Relaxed structures from a DFT study of Sc on Ge's site in GeO2 (P3121)

They can include metastable forms and reference structures, such as a clean host or a free molecule. Learned potentials proposed many of the starting structures, and made any amorphous part.

A periodic cell (Ge23O48Sc, charge -1), relaxed in r2SCAN with forces of up to 0.12 eV/Å left:
72
Lattice="-4.9875 -8.6387 0 -9.9751 0 0 0 0 -11.3487" pbc="T T T"
Ge -11.054 -2.017 -11.297
O -4.306 -4.519 -10.967
O -6.707 -0.283 -11.01
O -9.226 -4.704 -10.81
O -1.686 -0.427 -10.843
O -8.728 -7.322 -9.954
O -13.994 -7.116 -10.001
O -6.277 -2.851 -9.971
O -11.331 -3.119 -9.944
Ge -7.676 -8.636 -9.458
Ge -5.274 -4.217 -9.518
Sc -7.898 -0.005 -9.46
Ge -10.261 -4.418 -9.397
O -6.342 -5.516 -8.969
O -3.735 -1.316 -8.962
O -11.267 -5.781 -8.945
O -9.012 -1.524 -8.908
O -6.674 -8.207 -8.074
O -4.237 -3.933 -8.106
O -11.694 -8.355 -7.913
O -9.29 -4.121 -7.948
Ge -6.066 -6.619 -7.617
Ge -3.605 -2.385 -7.568
Ge -11.057 -6.814 -7.504
Ge -8.679 -2.508 -7.536
O -4.395 -6.89 -7.124
O -6.977 -2.707 -7.069
O -9.354 -6.955 -7.047
O -1.943 -2.636 -7.044
O -6.872 -5.996 -6.165
O -4.466 -1.695 -6.19
O -11.865 -6.007 -6.131
O -9.404 -1.824 -6.061
Ge -13.551 -6.241 -5.697
Ge -8.545 -6.229 -5.669
Ge -6.151 -1.929 -5.725
Ge -11.093 -1.977 -5.627
O -4.227 -4.675 -5.218
O -6.754 -0.372 -5.171
O -1.728 -0.389 -5.179
O -9.182 -4.68 -5.131
O -13.805 -7.32 -4.315
O -8.743 -7.291 -4.265
O -6.279 -2.962 -4.291
O -11.309 -3.041 -4.234
Ge -7.725 -8.636 -3.785
Ge -5.237 -4.292 -3.819
Ge -7.776 0 -3.784
Ge -10.227 -4.345 -3.747
O -11.266 -5.677 -3.276
O -6.315 -5.599 -3.331
O -8.813 -1.32 -3.25
O -3.75 -1.347 -3.306
O -11.741 -8.266 -2.398
O -6.718 -8.248 -2.388
O -4.191 -3.957 -2.436
O -9.217 -3.962 -2.349
Ge -6.105 -6.662 -1.936
Ge -8.561 -2.399 -1.868
Ge -3.552 -2.408 -1.901
Ge -11.14 -6.709 -1.841
O -4.417 -6.822 -1.499
O -9.456 -6.944 -1.376
O -6.876 -2.638 -1.435
O -1.881 -2.644 -1.4
O -6.933 -6.003 -0.521
O -11.966 -5.932 -0.498
O -4.364 -1.68 -0.525
O -9.382 -1.75 -0.441
Ge -6.066 -1.823 -0.067
Ge -8.595 -6.253 0.001
Ge -3.691 -6.132 -0.026

A periodic cell (Ge23O48Sc, charge +1), relaxed in r2SCAN with forces of up to 0.55 eV/Å left:
72
Lattice="-4.9875 -8.6387 0 -9.9751 0 0 0 0 -11.3487" pbc="T T T"
Ge -6.369 -2.047 -11.167
O -4.242 -4.481 -10.97
O -9.172 -4.662 -10.911
O -1.845 -0.383 -10.904
O -7.468 -0.864 -10.201
O -13.971 -6.952 -9.97
O -8.72 -7.242 -9.879
O -11.149 -2.925 -9.919
O -6.293 -3.089 -9.776
Ge -10.17 -4.325 -9.496
Ge -7.705 -8.609 -9.439
Ge -5.123 -4.363 -9.446
O -8.457 -1.593 -9.401
O -11.192 -5.633 -8.955
O -6.312 -5.532 -8.869
O -3.765 -1.248 -8.848
Sc -13.715 -8.249 -8.618
O -6.412 -8.24 -8.23
O -9.072 -4.028 -8.117
O -4.075 -3.994 -8.072
O -11.951 -8.124 -7.872
Ge -8.262 -2.538 -7.759
Ge -11.053 -6.682 -7.537
Ge -6.131 -6.624 -7.522
Ge -3.508 -2.415 -7.542
O -1.8 -2.615 -7.181
O -9.379 -7.003 -7.063
O -4.417 -6.889 -7.058
O -6.685 -2.638 -7.059
O -9.315 -1.468 -6.737
O -11.851 -5.85 -6.163
O -6.912 -6.074 -6.079
O -4.261 -1.778 -6.072
Ge -10.876 -1.857 -5.875
Ge -8.594 -6.35 -5.621
Ge -13.484 -6.202 -5.636
Ge -5.947 -1.919 -5.598
O -1.654 -0.375 -5.265
O -9.169 -4.746 -5.203
O -4.247 -4.697 -5.123
O -6.552 -0.342 -5.125
O -11.039 -2.875 -4.436
O -13.704 -7.369 -4.344
O -8.747 -7.437 -4.256
O -6.321 -3.013 -4.271
Ge -10.237 -4.333 -3.868
Ge -5.318 -4.363 -3.75
Ge -2.678 -0.128 -3.817
Ge -7.638 -0.001 -3.768
O -11.288 -5.659 -3.357
O -8.664 -1.388 -3.423
O -6.349 -5.72 -3.327
O -3.821 -1.355 -3.258
O -6.645 -8.377 -2.424
O -9.329 -3.965 -2.402
O -11.742 -8.238 -2.297
O -4.455 -3.909 -2.285
Ge -8.704 -2.386 -1.965
Ge -6.09 -6.778 -1.929
Ge -11.076 -6.648 -1.893
Ge -3.882 -2.323 -1.772
O -4.383 -6.85 -1.503
O -9.415 -6.939 -1.384
O -7.111 -2.678 -1.273
O -2.235 -2.697 -1.272
O -9.623 -1.586 -0.706
O -6.876 -6.104 -0.495
O -11.899 -5.96 -0.492
O -4.788 -1.524 -0.437
Ge -3.637 -6.093 -0.088
Ge -8.556 -6.255 -0.001
Ge -1.227 -1.953 -0.049

A periodic cell (Ge23O48Sc, charge +1, atomic moments summing to 1.7 μB), relaxed in r2SCAN with forces of up to 0.18 eV/Å left:
72
Lattice="-4.9875 -8.6387 0 -9.9751 0 0 0 0 -11.3487" pbc="T T T"
Ge -11.05 -2.006 -11.298
O -4.307 -4.478 -10.934
O -6.646 -0.3 -10.936
O -9.236 -4.71 -10.831
O -1.651 -0.409 -10.831
O -14.019 -7.12 -10.127
O -8.742 -7.332 -9.957
O -11.317 -3.091 -9.926
O -6.289 -2.832 -9.942
Ge -5.287 -4.21 -9.475
Sc -7.999 -0.017 -9.481
Ge -2.692 -0.002 -9.461
Ge -10.274 -4.425 -9.434
O -11.291 -5.79 -8.967
O -6.335 -5.537 -8.978
O -3.739 -1.322 -8.968
O -9.049 -1.514 -8.777
O -6.655 -8.223 -8.085
O -4.242 -3.933 -8.08
O -11.653 -8.337 -8.015
O -9.283 -4.16 -7.982
Ge -6.076 -6.631 -7.611
Ge -3.596 -2.381 -7.564
Ge -11.014 -6.761 -7.507
Ge -8.683 -2.599 -7.438
O -4.377 -6.889 -7.167
O -9.335 -6.968 -7.053
O -6.968 -2.707 -7.054
O -1.937 -2.645 -7.04
O -6.866 -5.998 -6.162
O -4.463 -1.674 -6.197
O -11.874 -6.058 -6.136
O -9.428 -1.822 -6.036
Ge -13.572 -6.247 -5.702
Ge -8.538 -6.232 -5.654
Ge -6.125 -1.941 -5.695
Ge -1.163 -1.966 -5.607
O -9.196 -4.671 -5.164
O -4.22 -4.676 -5.216
O -6.783 -0.377 -5.202
O -1.749 -0.367 -5.189
O -13.819 -7.329 -4.324
O -8.763 -7.282 -4.253
O -6.269 -2.965 -4.266
O -11.311 -3.027 -4.212
Ge -7.745 -8.634 -3.787
Ge -10.213 -4.329 -3.754
Ge -5.223 -4.301 -3.807
Ge -7.782 0.001 -3.786
O -11.258 -5.666 -3.3
O -6.319 -5.6 -3.341
O -3.755 -1.363 -3.321
O -8.82 -1.313 -3.237
O -11.768 -8.258 -2.373
O -6.739 -8.263 -2.383
O -4.193 -3.967 -2.405
O -9.201 -3.96 -2.35
Ge -6.151 -6.669 -1.952
Ge -11.115 -6.694 -1.875
Ge -8.568 -2.394 -1.861
Ge -3.525 -2.409 -1.919
O -4.444 -6.824 -1.515
O -9.452 -6.961 -1.376
O -1.858 -2.651 -1.398
O -6.871 -2.595 -1.427
O -6.928 -6 -0.516
O -11.956 -5.927 -0.515
O -4.323 -1.672 -0.522
O -9.348 -1.75 -0.392
Ge -3.693 -6.034 -0.122
Ge -6 -1.882 -0.066
Ge -8.591 -6.262 -0.003

A periodic cell (Ge23O48Sc, charge +3, atomic moments summing to 1.7 μB), relaxed in r2SCAN with forces of up to 1.10 eV/Å left:
72
Lattice="-4.9875 -8.6387 0 -9.9751 0 0 0 0 -11.3487" pbc="T T T"
Ge -8.587 -6.231 -11.315
Ge -11.038 -1.94 -11.301
Ge -6.095 -1.879 -11.341
O -6.663 -0.275 -11.059
O -9.284 -4.679 -10.877
O -1.801 -0.392 -10.887
O -4.005 -4.91 -10.635
Sc -12.094 -7.384 -10.076
O -8.864 -7.334 -9.961
O -6.274 -3.012 -9.998
O -11.104 -2.874 -9.795
O -14.258 -8.175 -9.706
Ge -5.263 -4.333 -9.473
Ge -2.806 -0.02 -9.469
Ge -10.171 -4.305 -9.402
O -9.191 -0.636 -9.139
O -11.21 -5.686 -8.966
O -6.29 -5.697 -9.043
O -3.824 -1.369 -9
O -11.815 -8.109 -8.285
O -6.793 -8.266 -8.058
O -9.057 -4.182 -8.044
O -4.308 -3.983 -8.035
Ge -6.132 -6.699 -7.598
Ge -3.655 -2.413 -7.596
Ge -11.117 -6.766 -7.46
O -4.448 -6.87 -7.111
O -1.992 -2.688 -7.072
O -9.442 -7.01 -6.993
O -6.938 -2.988 -6.684
Ge -8.646 -3.288 -6.624
O -6.933 -5.983 -6.179
O -9.5 -1.842 -6.161
O -4.428 -1.683 -6.181
O -11.918 -5.942 -6.132
Ge -8.56 -6.331 -5.654
Ge -3.628 -6.228 -5.69
Ge -1.236 -1.911 -5.697
Ge -6.025 -1.971 -5.546
O -9.144 -4.59 -5.281
O -6.76 -0.401 -5.268
O -1.812 -0.32 -5.227
O -4.201 -4.664 -5.083
O -13.786 -7.303 -4.301
O -11.329 -2.943 -4.254
O -8.78 -7.256 -4.176
O -6.079 -2.875 -4.007
Ge -7.747 -0.003 -3.857
Ge -10.221 -4.197 -3.773
Ge -2.777 -0.022 -3.783
Ge -5.251 -4.381 -3.72
O -11.186 -5.609 -3.39
O -6.372 -5.635 -3.266
O -8.732 -1.359 -3.327
O -3.744 -1.428 -3.303
O -11.639 -8.268 -2.521
O -6.757 -8.349 -2.368
O -9.144 -3.939 -2.429
O -4.114 -4.085 -2.191
Ge -10.987 -6.728 -2.037
Ge -6.21 -6.757 -1.897
Ge -8.527 -2.363 -1.886
Ge -3.511 -2.327 -1.819
O -4.489 -6.831 -1.484
O -9.393 -6.949 -1.377
O -6.877 -2.66 -1.377
O -1.909 -2.793 -1.276
Ge -3.684 -5.388 -0.923
O -12.002 -6.026 -0.683
O -6.919 -6.02 -0.468
O -9.4 -1.673 -0.514
O -4.373 -1.785 -0.423

A periodic cell (Ge23O48Sc, atomic moments summing to 0.8 μB), relaxed in r2SCAN with forces of up to 0.20 eV/Å left:
72
Lattice="-4.9875 -8.6387 0 -9.9751 0 0 0 0 -11.3487" pbc="T T T"
Ge -11.052 -2.01 -11.299
O -6.659 -0.296 -10.972
O -4.3 -4.504 -10.941
O -9.234 -4.71 -10.827
O -1.672 -0.419 -10.841
O -14.013 -7.148 -10.093
O -8.739 -7.33 -9.96
O -6.281 -2.845 -9.956
O -11.317 -3.098 -9.93
Ge -5.278 -4.217 -9.49
Sc -7.957 -0.015 -9.481
Ge -2.69 0 -9.462
Ge -10.263 -4.419 -9.42
O -11.279 -5.779 -8.955
O -6.34 -5.528 -8.974
O -3.74 -1.317 -8.963
O -9.04 -1.492 -8.808
O -6.669 -8.216 -8.079
O -4.241 -3.931 -8.087
O -11.667 -8.342 -7.972
O -9.276 -4.137 -7.975
Ge -6.076 -6.627 -7.614
Ge -3.6 -2.38 -7.563
Ge -11.029 -6.774 -7.506
Ge -8.683 -2.551 -7.473
O -4.386 -6.878 -7.156
O -9.343 -6.96 -7.051
O -6.971 -2.706 -7.057
O -1.941 -2.641 -7.038
O -6.869 -6 -6.161
O -4.465 -1.68 -6.192
O -11.874 -6.044 -6.132
O -9.413 -1.836 -6.026
Ge -13.57 -6.244 -5.701
Ge -8.54 -6.231 -5.659
Ge -6.137 -1.939 -5.704
Ge -1.14 -1.971 -5.612
O -9.197 -4.677 -5.155
O -4.223 -4.675 -5.212
O -6.774 -0.376 -5.19
O -1.742 -0.377 -5.186
O -13.819 -7.331 -4.328
O -8.759 -7.287 -4.258
O -6.269 -2.959 -4.269
O -11.316 -3.032 -4.217
Ge -12.771 -8.638 -3.785
Ge -7.737 -8.634 -3.786
Ge -10.22 -4.332 -3.752
Ge -5.231 -4.299 -3.808
O -11.261 -5.669 -3.293
O -6.326 -5.596 -3.338
O -3.752 -1.357 -3.316
O -8.821 -1.311 -3.234
O -11.76 -8.258 -2.384
O -6.731 -8.254 -2.387
O -9.203 -3.962 -2.353
O -4.193 -3.963 -2.415
Ge -11.129 -6.695 -1.862
Ge -6.126 -6.664 -1.948
Ge -8.568 -2.396 -1.861
Ge -3.531 -2.411 -1.915
O -4.426 -6.808 -1.528
O -9.455 -6.953 -1.381
O -6.872 -2.608 -1.432
O -1.862 -2.649 -1.402
O -6.93 -6.003 -0.52
O -11.961 -5.93 -0.507
O -4.333 -1.677 -0.525
O -9.359 -1.762 -0.404
Ge -3.696 -6.089 -0.082
Ge -6.017 -1.867 -0.067
Ge -8.593 -6.261 -0.005

A periodic cell (Ge23O48Sc, charge +2, atomic moments summing to 0.8 μB), relaxed in r2SCAN with forces of up to 0.95 eV/Å left:
72
Lattice="-4.9875 -8.6387 0 -9.9751 0 0 0 0 -11.3487" pbc="T T T"
Ge -8.618 -6.267 -11.293
Ge -10.977 -1.976 -11.253
O -6.524 -0.173 -11.154
O -1.797 -0.445 -10.916
O -9.358 -4.738 -10.848
O -4.09 -4.643 -10.708
O -4.446 -7.432 -10.143
O -6.323 -2.881 -9.975
Sc -12.347 -7.622 -9.897
O -8.763 -7.329 -9.904
O -11.133 -2.934 -9.766
O -9.145 -0.035 -9.654
Ge -5.333 -4.235 -9.484
Ge -2.711 -0.025 -9.459
Ge -10.263 -4.408 -9.371
O -6.373 -5.574 -9.008
O -3.768 -1.336 -8.968
O -11.278 -5.801 -8.924
O -11.762 -8.275 -8.114
O -6.692 -8.248 -8.063
O -9.136 -4.26 -8.016
O -4.355 -3.937 -8.045
Ge -6.067 -6.658 -7.646
Ge -3.652 -2.402 -7.584
Ge -11.067 -6.867 -7.423
O -4.372 -6.779 -7.179
O -9.37 -7.05 -6.992
O -2.013 -2.741 -7.026
O -6.965 -3.017 -6.717
Ge -8.671 -3.327 -6.642
O -6.865 -6.023 -6.172
O -4.454 -1.677 -6.181
O -11.851 -6.017 -6.082
O -9.507 -1.882 -6.143
Ge -8.499 -6.356 -5.656
Ge -13.56 -6.236 -5.699
Ge -1.236 -1.971 -5.66
Ge -6.057 -1.995 -5.574
O -9.117 -4.635 -5.258
O -6.799 -0.44 -5.257
O -1.815 -0.38 -5.203
O -4.151 -4.675 -5.074
O -13.828 -7.347 -4.348
O -8.752 -7.278 -4.179
O -11.303 -3.024 -4.231
O -6.084 -2.904 -4.043
Ge -7.785 -0.026 -3.852
Ge -2.786 -0.058 -3.766
Ge -5.21 -4.378 -3.716
Ge -10.199 -4.283 -3.734
O -11.19 -5.655 -3.3
O -6.376 -5.608 -3.286
O -3.723 -1.473 -3.272
O -8.77 -1.376 -3.296
O -11.677 -8.293 -2.523
O -6.766 -8.344 -2.363
O -9.084 -3.984 -2.426
O -4.081 -4.108 -2.203
Ge -11.054 -6.779 -1.927
Ge -6.254 -6.733 -1.915
Ge -8.491 -2.402 -1.877
Ge -3.462 -2.377 -1.787
O -4.527 -6.809 -1.54
O -6.824 -2.644 -1.397
O -9.423 -6.994 -1.348
O -1.835 -2.79 -1.277
Ge -3.728 -5.422 -0.854
O -12.061 -6.049 -0.606
O -6.971 -5.986 -0.499
O -9.328 -1.765 -0.46
O -4.329 -1.808 -0.408
Ge -6.064 -1.811 -0.019

A periodic cell (Ge23O48Sc, atomic moments summing to 0.8 μB), relaxed in r2SCAN with forces of up to 0.20 eV/Å left:
72
Lattice="-4.9875 -8.6387 0 -9.9751 0 0 0 0 -11.3487" pbc="T T T"
Ge -8.593 -6.272 -11.343
Ge -11.021 -2.023 -11.276
O -6.61 -0.31 -11.021
O -4.3 -4.541 -10.906
O -9.233 -4.727 -10.8
O -1.648 -0.434 -10.821
O -13.977 -7.205 -10.063
O -8.75 -7.361 -9.966
O -6.265 -2.841 -9.961
O -11.319 -3.119 -9.923
Sc -7.96 -0.127 -9.555
Ge -5.29 -4.231 -9.472
Ge -2.695 -0.023 -9.46
Ge -10.276 -4.444 -9.4
O -11.314 -5.791 -8.953
O -6.361 -5.538 -8.969
O -3.743 -1.344 -8.967
O -9.078 -1.546 -8.787
O -6.701 -8.224 -8.065
O -4.272 -3.936 -8.056
O -11.728 -8.373 -8.016
O -9.299 -4.171 -7.945
Ge -6.119 -6.632 -7.598
Ge -11.098 -6.812 -7.518
Ge -3.623 -2.384 -7.548
Ge -8.712 -2.584 -7.436
O -4.439 -6.877 -7.12
O -9.412 -6.995 -7.044
O -6.997 -2.729 -7.032
O -1.967 -2.644 -7.009
O -6.938 -5.997 -6.165
O -4.498 -1.664 -6.193
O -11.915 -6.076 -6.132
O -9.436 -1.848 -5.999
Ge -8.609 -6.238 -5.667
Ge -3.633 -6.244 -5.681
Ge -6.162 -1.942 -5.69
Ge -1.166 -1.963 -5.59
O -9.244 -4.678 -5.152
O -4.239 -4.665 -5.198
O -6.814 -0.38 -5.192
O -1.746 -0.357 -5.178
O -13.842 -7.323 -4.297
O -8.79 -7.285 -4.252
O -11.334 -3.018 -4.187
O -6.272 -2.947 -4.242
Ge -12.784 -8.63 -3.772
Ge -7.744 -8.611 -3.78
Ge -5.226 -4.282 -3.781
Ge -10.231 -4.317 -3.729
O -11.275 -5.649 -3.265
O -6.314 -5.581 -3.304
O -3.729 -1.36 -3.313
O -8.825 -1.3 -3.194
O -11.747 -8.255 -2.39
O -6.743 -8.237 -2.377
O -4.16 -3.962 -2.406
O -9.187 -3.956 -2.346
Ge -6.116 -6.66 -1.923
Ge -3.471 -2.417 -1.923
Ge -11.13 -6.694 -1.85
Ge -8.541 -2.398 -1.839
O -4.424 -6.831 -1.488
O -9.451 -6.946 -1.382
O -6.842 -2.631 -1.436
O -1.803 -2.646 -1.404
O -6.929 -6.007 -0.496
O -11.958 -5.941 -0.486
O -4.276 -1.707 -0.521
O -9.315 -1.776 -0.356
Ge -5.965 -1.888 -0.085
Ge -3.685 -6.125 -0.037

A periodic cell (Ge53O108Sc, charge -1), relaxed in r2SCAN:
162
Lattice="7.4813 -4.3193 -11.3487 0 8.6387 -11.3487 7.4813 4.3193 11.3487" pbc="T T T"
O 8.048 2.502 -17.419
Ge 6.354 2.374 -16.997
O 5.724 3.951 -16.542
O 6.119 1.32 -15.598
O 3.693 5.661 -15.64
O 8.669 5.661 -15.637
Ge 7.187 0 -15.13
Ge 4.724 4.33 -15.138
Ge 9.698 4.325 -15.123
O 6.198 7.288 -14.677
O 8.642 3.013 -14.619
O 11.174 7.298 -14.622
O 5.759 4.674 -13.75
O 8.2 0.386 -13.738
O 10.717 4.682 -13.722
Ge 6.395 6.242 -13.263
Ge 8.829 1.947 -13.224
Ge 11.373 6.236 -13.224
O 3.092 5.984 -12.781
O 8.072 6.011 -12.772
O 5.531 1.723 -12.748
O 5.601 6.939 -11.864
O 8.011 2.682 -11.841
O 10.55 6.935 -11.825
Ge 8.775 -1.81 -11.371
Ge 8.869 6.71 -11.359
Ge 3.896 6.792 -11.405
Ge 11.335 2.346 -11.321
Ge 6.339 2.44 -11.348
O 8.154 -0.194 -10.954
O 3.249 8.33 -10.998
O 5.7 4.008 -10.886
O 8.246 8.278 -10.861
O 10.722 3.926 -10.845
O 13.241 8.217 -10.843
O 8.44 -2.787 -9.991
O 13.588 5.542 -9.955
O 3.691 5.732 -9.979
O 8.678 5.659 -9.952
O 11.133 1.283 -9.925
O 6.136 1.411 -9.927
Ge 7.189 0.061 -9.498
Ge 9.711 4.324 -9.456
Ge 4.686 4.382 -9.485
Sc 2.059 8.636 -9.459
Ge 7.231 8.639 -9.457
Ge 12.239 8.639 -9.457
O 6.107 -1.222 -8.958
O 3.65 3.04 -8.987
O 8.659 3.005 -8.963
O 6.192 7.308 -8.975
O 0.955 7.106 -8.919
O 11.181 7.326 -8.948
O 8.212 0.382 -8.088
O 5.711 4.693 -8.075
O 8.248 8.999 -8.055
O 13.241 9.06 -8.071
O 10.711 4.694 -8.049
O 3.251 8.947 -7.924
Ge 6.388 -2.32 -7.604
Ge 8.843 1.937 -7.569
Ge 3.853 1.975 -7.592
Ge 6.335 6.257 -7.565
Ge 11.35 6.258 -7.557
Ge 1.293 6.128 -7.541
O 8.055 -2.573 -7.099
O 5.521 1.724 -7.087
O 10.513 1.696 -7.071
O 2.993 5.93 -7.066
O 8.01 6.015 -7.068
O 13.016 6.01 -7.059
O 5.561 -1.671 -6.177
O 3.018 2.629 -6.179
O 8.02 2.632 -6.168
O 13.013 2.597 -6.164
O 5.496 6.931 -6.169
O 10.512 6.946 -6.161
O 10.573 -1.667 -6.133
Ge 3.891 -1.916 -5.689
Ge 8.893 -1.915 -5.687
Ge 1.347 2.372 -5.688
Ge 6.344 2.4 -5.68
Ge 11.341 2.373 -5.668
Ge 3.809 6.695 -5.705
Ge 8.839 6.709 -5.674
O 3.233 -0.363 -5.193
O 8.246 -0.347 -5.202
O 0.717 3.934 -5.176
O 10.713 3.945 -5.184
O 5.709 3.961 -5.182
O 3.227 8.266 -5.165
O 8.211 8.274 -5.175
O 1.159 1.308 -4.292
O 6.174 1.33 -4.285
O 11.149 1.312 -4.269
O 8.663 5.65 -4.271
O 3.658 5.659 -4.272
O 6.197 9.99 -4.238
Ge 2.216 -0.006 -3.79
Ge 7.219 -0.002 -3.809
Ge 12.205 -0.01 -3.777
Ge 4.685 4.32 -3.783
Ge 9.705 4.32 -3.783
Ge 7.219 8.642 -3.758
O 3.657 2.981 -3.292
O 8.662 2.99 -3.294
O 13.602 2.999 -3.313
O 6.174 7.31 -3.28
O 11.149 7.328 -3.295
O 8.668 11.618 -3.275
O 3.228 0.374 -2.402
O 8.212 0.365 -2.392
O 13.207 0.367 -2.373
O 5.711 4.678 -2.385
O 10.714 4.694 -2.383
O 8.246 8.986 -2.365
Ge 3.809 1.944 -1.86
Ge 8.838 1.93 -1.891
Ge 13.836 1.944 -1.915
Ge 6.344 6.24 -1.886
Ge 11.342 6.266 -1.897
Ge 8.893 10.553 -1.877
O 0.566 1.813 -1.491
O 5.495 1.708 -1.396
O 10.512 1.692 -1.403
O 3.019 6.01 -1.384
O 8.02 6.006 -1.397
O 5.562 10.31 -1.388
O 8.009 2.623 -0.496
O 13.016 2.627 -0.504
O 2.993 2.71 -0.499
O 5.522 6.915 -0.477
O 10.513 6.942 -0.493
O 8.056 11.21 -0.464
Ge 6.334 2.382 0
Ge 11.349 2.381 -0.008
Ge 8.842 6.702 0.004
Ge 6.388 10.959 0.04
O 5.709 3.946 0.509
O 10.71 3.945 0.483
O 8.209 8.257 0.521
O 6.192 1.331 1.409
O 11.181 1.313 1.384
O 8.659 5.635 1.399
Ge 4.686 4.259 1.92
Ge 9.711 4.316 1.891
Ge 7.189 8.578 1.933
O 3.689 2.911 2.415
O 8.678 2.982 2.387
O 6.136 7.229 2.363
O 5.703 4.631 3.319
O 10.723 4.714 3.278
O 8.158 8.831 3.387
Ge 3.894 1.846 3.837
Ge 8.868 1.93 3.794
Ge 6.339 6.2 3.783
O 5.599 1.699 4.298
O 10.549 1.704 4.261
O 8.011 5.956 4.277
O 8.07 2.627 5.207
Ge 6.392 2.397 5.696
O 5.757 3.965 6.183

A periodic cell (Ge53O108Sc, charge +1), relaxed in r2SCAN with forces of up to 0.17 eV/Å left:
162
Lattice="7.4813 -4.3193 -11.3487 0 8.6387 -11.3487 7.4813 4.3193 11.3487" pbc="T T T"
Sc 8.536 4.7 -19.846
O 6.031 4.87 -19.601
O 8.096 2.89 -18.193
Ge 6.569 2.519 -17.245
O 5.914 4.037 -16.612
O 6.494 1.466 -15.843
O 8.667 5.602 -15.758
O 3.683 5.539 -15.654
Ge 7.338 0.039 -15.249
Ge 4.823 4.271 -15.213
Ge 9.764 4.339 -15.211
O 8.767 2.944 -14.824
O 11.159 7.342 -14.647
O 5.974 7.412 -14.467
O 8.298 0.396 -13.812
O 5.655 4.716 -13.718
O 10.598 4.744 -13.721
Ge 8.937 1.966 -13.352
Ge 11.266 6.294 -13.233
Ge 6.111 6.304 -13.092
O 5.608 1.686 -12.791
O 7.803 6.086 -12.666
O 2.917 5.892 -12.641
O 8.104 2.752 -12.003
O 10.414 7.004 -11.868
O 5.22 6.94 -11.678
Ge 6.457 2.476 -11.463
Ge 8.771 -1.846 -11.37
Ge 13.796 6.682 -11.386
Ge 8.754 6.752 -11.344
Ge 3.612 6.441 -11.127
O 8.218 -0.212 -10.944
O 5.754 4.011 -10.938
O 10.769 3.994 -10.886
O 13.2 8.264 -10.905
O 8.127 8.311 -10.835
O 2.711 7.721 -10.141
O 8.344 -2.835 -10.017
O 11.158 1.364 -9.966
O 6.317 1.552 -9.966
O 8.686 5.685 -9.941
O 13.77 5.696 -9.917
O 3.575 5.282 -9.81
Ge 7.277 0.159 -9.503
Ge 9.764 4.372 -9.483
Ge 12.275 8.729 -9.489
Ge 4.84 4.113 -9.427
O 1.592 7.093 -9.384
Ge 7.124 8.632 -9.42
O 3.858 2.739 -8.966
O 8.721 3.057 -8.962
O 6.069 -1.017 -8.949
O 6.149 7.243 -8.942
O 11.206 7.476 -8.904
O 8.306 0.417 -8.09
O 5.851 4.572 -8.057
O 10.81 4.76 -8.114
O 8.153 8.996 -8.035
Ge 1.701 6.09 -7.799
O 2.832 9.217 -7.806
Ge 6.235 -2.107 -7.595
Ge 8.913 1.989 -7.571
Ge 6.442 6.162 -7.573
Ge 11.391 6.322 -7.576
Ge 3.955 1.745 -7.516
O 13.092 6.119 -7.179
O 7.933 -2.418 -7.093
O 10.591 1.762 -7.105
O 8.126 5.972 -7.099
O 5.618 1.514 -6.99
O 3.237 5.932 -7.034
O 3.112 2.508 -6.168
O 8.069 2.621 -6.15
O 13.085 2.638 -6.178
O 10.573 6.977 -6.161
O 5.432 -1.661 -6.126
O 10.478 -1.44 -6.143
O 5.672 6.857 -6.137
Ge 1.426 2.308 -5.708
Ge 11.407 2.425 -5.688
Ge 8.902 6.689 -5.68
Ge 3.758 -1.961 -5.641
Ge 8.842 -1.804 -5.649
Ge 6.407 2.345 -5.639
Ge 4.012 6.68 -5.608
O 0.878 3.923 -5.27
O 5.702 3.903 -5.214
O 10.75 3.98 -5.196
O 8.226 8.244 -5.207
O 3.4 8.269 -5.173
O 3.214 -0.383 -5.11
O 8.016 -0.365 -5.117
O 1.143 1.292 -4.29
O 11.176 1.365 -4.294
O 8.714 5.648 -4.265
O 6.153 9.927 -4.284
O 6.175 1.416 -4.155
O 3.72 5.607 -4.247
Ge 12.206 0.028 -3.802
Ge 4.737 4.243 -3.772
Ge 9.741 4.303 -3.779
Ge 7.172 8.566 -3.829
Ge 2.173 -0.019 -3.727
Ge 7.103 0.015 -3.646
O 13.662 3.129 -3.393
O 11.334 7.192 -3.425
O 3.652 2.95 -3.267
O 8.692 2.982 -3.279
O 6.151 7.222 -3.325
O 8.689 11.521 -3.347
O 13.227 0.459 -2.428
O 5.759 4.608 -2.379
O 10.767 4.656 -2.381
O 8.154 8.918 -2.402
O 3.113 0.35 -2.278
O 8.234 0.348 -2.337
Ge 13.849 2.05 -1.995
Ge 8.84 1.935 -1.863
Ge 6.376 6.188 -1.901
Ge 11.415 6.231 -1.942
Ge 8.778 10.484 -1.926
Ge 3.805 1.917 -1.841
O 0.565 1.862 -1.518
O 3.109 6.06 -1.453
O 5.475 1.628 -1.355
O 10.508 1.68 -1.356
O 8.052 5.941 -1.414
O 5.428 10.271 -1.364
O 13.027 2.72 -0.578
O 10.554 6.978 -0.592
O 7.944 11.283 -0.603
O 7.977 2.627 -0.489
O 5.583 6.921 -0.501
O 3.008 2.584 -0.416
Ge 8.902 6.679 -0.056
Ge 6.312 2.368 0.019
Ge 11.378 2.462 -0.038
Ge 3.897 6.73 -0.02
O 8.243 8.255 0.405
O 5.682 3.943 0.479
O 10.702 4.005 0.463
O 6.095 1.332 1.439
O 11.293 1.474 1.435
O 8.739 5.7 1.41
Ge 7.257 8.594 1.823
Ge 4.688 4.33 1.887
Ge 9.708 4.309 1.892
O 8.649 2.971 2.338
O 3.629 3.035 2.409
O 6.203 7.309 2.367
O 8.348 8.926 3.201
O 10.708 4.542 3.336
O 5.733 4.684 3.271
Ge 8.809 1.926 3.756
Ge 3.768 2.007 3.839
Ge 6.393 6.233 3.763
O 8.07 5.973 4.231
O 5.438 1.676 4.3
O 10.481 1.671 4.272
O 7.989 2.621 5.153
Ge 6.324 2.359 5.666
O 5.734 3.941 6.161
